First-principles data

indium sulfide in R-3c, No. 167; SevenNet-l3i5+D3(BJ) (machine-learned potential); volume: 22.2 Å^3/atom; vs experiment: volume = 21.83 Å³/atom (diffraction)
rhombohedral AlBiO₃; HSE06@PBE; calculated Eg^dir: 4.383 eV
MoSi₅C₆ in Cm, No. 8, point defect P_C (site 6 of 6), 1/18 substitution; r2SCAN; lattice parameter a: 10.51 Å; b lattice parameter: 3.089 Å; lattice parameter c: 9.084 Å; average distance from the dopant site to its 4 nearest neighbors: 2.280 Å; lattice volume change on a per-atom basis: 2.737 %
Zn₆Be₄SeS₃Te₆ in Pm, No. 6; PBE; ΔEf: -0.51 eV/atom
tin copper oxide SnCuO₂ in P4mm, No. 99, isolated sheet, 4L; revPBE+D3(BJ) (remark: doubtful); work function Φ: 5.13 eV
ordered Mg₀.₅Zn₀.₅Se(11-20) surface in R3m, No. 160, 8.3 Å thick; HSE06@PBE; calculated band gap Eg: 3.13 eV
wurtzite InN in P63mc, neutral In interstitial, 36-atom cell, In-rich; r2SCAN; formation energy: 6.27 eV
CoSn2 in I4/mcm; PBEsol; lattice parameter a: 6.278 Å; lattice parameter c: 5.399 Å; mass per unit volume: 9.249 g/cc; mean distance to the closest neighbouring atom: 2.701 Å; shortest interatomic distance: 2.700 Å; vs experiment: a = 6.361, c = 5.452 Å (C16 (CuAl2 type), X-ray diffraction)
intermetallic Pd₄Au₃Ag₂In₃(010) surface in Imm2, No. 44, 6.3 Å thick; vdW-DF-cx (remark: doubtful); average DOS within approximately ±0.2 eV of the Fermi level: 0.480 states/eV per atom
AlAgRbKF₆ in F-43m, No. 216, point defect V_Ag⁰, supercell size: 40 atoms; PBE; total magnetic moment per cell: 1 μ_B; largest local magnetic moment (spin contribution): 0.239 μ_B
Na₂ClF in P4/mmm, No. 123; optB88-vdW; volume: 18.2 Å^3/atom
intermetallic Fe₂CoNi(001) surface in Cmcm, No. 63, 8.2 Å thick; LDA (remark: doubtful: it includes the strain energy of another functional's geometry); E_surf: 2.58 J m-2
A15 tungsten(001) surface, 5.7 Å thick; PET-MAD-S 1.6 (machine-learned potential); E_surf: 3.79 J m-2; vs experiment: W (Im-3m): mean surface energy = 2.9 J/m² (crystal-vapour)
ordered SnS₁.₅Se₀.₅ in C2/m, No. 12, isolated sheet, 1 ML; r2SCAN+D3(BJ); valence band maximum below the vacuum level: 6.50 eV
Fe₂AsCl in P4mm, No. 99, isolated sheet, 1 ML; LDA (remark: doubtful); work function Φ: 5.41 eV
lithium silicide Li₂Si in R-3m, No. 166, point defect Cd_Li (11-fold site), 1/16 substitution; SCAN; substitutional energy: 0.34 eV
ditungsten boride(101) surface in I4/mcm, No. 140, 9.1 Å thick; PBE; work function Φ: 4.35 eV
YNaAsBr(11-20) surface in R3m, No. 160, 8.2 Å thick; r2SCAN+rVV10; calculated band gap Eg: 1.90 eV
Ge3Si3N8 in R3, B substituting for Si, 1 in 6; SevenNet-0 (machine-learned potential); substitutional energy: 2.54 eV
TlGaSeTe in P4/mbm, (100) surface, 12.7 Å film; PBE; valence band maximum below the vacuum level: 5.44 eV
NiAgIn3 in P3m1, (11-20) surface, 7.0 Å film; r2SCAN+rVV10; work function Φ: 4.34 eV
scandium gallium sulfide ScGaS₃ in P3m1, No. 156; PBE+D3(BJ); lattice parameter a: 3.696 Å; lattice parameter c: 8.895 Å; mass per unit volume: 3.327 g/cc; mean distance to the closest neighbouring atom: 2.361 Å; average spacing between adjacent layers: 8.895 Å
indium gallium arsenide In₂GaAs₃ in Imm2, No. 44, (100) facet, 4.2 Å thick; PBEsol; valence band maximum below the vacuum level: 5.14 eV
Ga₄TeSe₂S in P3m1, No. 156, point defect Ga_Se⁰ (site 1 of 2), supercell size: 32 atoms; LDA (remark: doubtful: the moment doesn't fit the electron count, so bands are partly filled on this k-mesh); total magnetic moment per cell: 0.765 μ_B; largest local magnetic moment (spin contribution): 0.216 μ_B
lithium copper chloride Li₃Cu₂Cl₅ in C2/m, No. 12; MACE-MPA-0 (machine-learned potential); volume: 21.0 Å^3/atom
In2SeS in R3m, sheet, 2 layers; BLYP+D3(BJ); energy of cleavage: 0.58 J m-2
strontium hafnium zirconium oxide Sr₂HfZrO₆ in I4/m, No. 87, (100) facet, 11.5 Å thick; r2SCAN (remark: doubtful: it includes the strain energy of another functional's geometry); E_surf: 1.33 J m-2
Zr₂Ba₂N₃F₃ in P-4m2, No. 115; PBE; lattice parameter a: 4.279 Å; lattice parameter c: 8.866 Å
ordered Mg₀.₅Zn₀.₅O in R-3m, No. 166, point defect Ga_Zn, 1/8 substitution; MS2; calculated max. energy gap near EF: 2.076 eV; calculated energy of the lowest unoccupied state relative to the highest occupied state: 0.000 eV; vs experiment: Mg0.5Zn0.5O (alloy): band gap = 4.5 eV (film, metastable solid solution)
ilmenite NaSbO3 in R-3, (11-20) surface, 5.3 Å film; HSE06 (remark: doubtful: the cells may differ in a second way, such as a distortion that only some of them made, so their differences needn't come from the stated change); calculated band gap Eg: 3.98 eV; vs experiment: bulk NaSbO3 (ilmenite, R-3): band gap = 3.6 eV
AlGa₂Li₃SO₅ in P1, No. 1; PBE+D3(BJ) (remark: doubtful: it includes the strain energy of another functional's geometry); ΔEf: -2.03 eV/atom
tin chromium telluride SnCrTe₃, isolated sheet; PBE; E_vac − E_CBM: 4.60 eV